PbPtO4 (Cmmm, #65) was studied in MACE-MPA-0 (machine-learned potential), where its ΔEf equals -0.8 eV atom⁻¹.
Within HSE06 hybrid DFT, InGaSTe (Pm, #6) (ε_biax = -1% in the (001) plane) is found to have a calculated electronic band gap of 1.2 eV.
Ca2Zn2GeSn (P-6m2, #187) was studied in HSE06 hybrid DFT, where its ΔEf equals -0.5 eV atom⁻¹.
Within MACE-MPA-0 (machine-learned potential), La2CoNiO6 (R-3, #148) (+2.4% [11-20]/[1-100] shear strain) (remark: without LO-TO splitting) is found to have an ω_max(Γ) of 392 cm-1.
Within r2SCAN+rVV10, CdZnIn4O8 (R3m, #160) (ε_biax = +0.8% in the (0001) plane) is found to have a total energy per atom referenced to zero strain of 1.355 meV atom⁻¹ and a mean biaxial stress (tension positive) of 2.054 GPa.
Y2Ru3Ni (R-3m) (on the lattice of Sc2Ru3Ni) was studied in GGA-PBEsol, where its ρλ product along [001] equals 59.27 10⁻¹⁶ Ω m².
Within GGA-PBEsol, Ba2HfZrN4 (I-4, #82) is found to have an atomic volume of 19 A^3/atom.
Within AM05, Mg2Sc6NO (Fm-3m, #225) is found to have a ΔEf of -1.1 eV atom⁻¹.
Measurements on Cs2SiF6 (Fm-3m) find a highest zone-centre phonon of 723 cm⁻¹ (powder, infrared absorption in Nujol mull). Within GGA-PBEsol, Cs2SiF6 (Fm-3m) (remark: without LO-TO splitting) is found to have an ω_max(Γ) of 710 cm-1.
WMoRuPt (Ama2, #40) was studied in GGA-PBEsol, where its compression modulus equals 308 GPa.
Measurements on Sr2PbO4 (Pbam) find an optical gap of 1.75 eV (roughly, at room temperature, by diffuse reflectance, on a powder). Sr2PbO4 (P2_1/m, #11) (same cell size and shape as Sr2GeO4) was studied in revPBE0, where its calculated electronic band gap equals 4.3 eV.
Rb4HFBr2 (P2/m, #10) was studied in GGA-PBEsol, where its ΔEf equals -1.6 eV atom⁻¹.
Within v2-sregTM, In2Ga2As3Sb (R3m) is found to have a near-Fermi-level density of states (DOS, window half-width ≈ 0.2 eV) of 0.029 states/eV per atom.
Within GGA-PBEsol, Cr2FeCoAl8 (I4/mmm, #139) (remark: not the ground state) is found to have a near-Fermi-level density of states (DOS, window half-width ≈ 0.4 eV) of 0.484 states/eV per atom, a spin polarization near the Fermi level of -4.15 %, a shear modulus (VRH average) of 82.12 GPa, a VRH Young's modulus of 205.7 GPa, an elastic stiffness constant C11 of 254.9 GPa and an elastic stiffness constant C12 of 72.04 GPa.
Mg2Co3Ga (R-3m, #166) ((0001) in-plane biaxial strain of +2%, no out-of-plane cell relaxation) was studied in AM05, where its net magnetization equals 0.6 μB per atom.
Li2InScSe3S (P1, #1) was studied in r2SCAN meta-GGA, where its calculated electronic band gap equals 2.6 eV.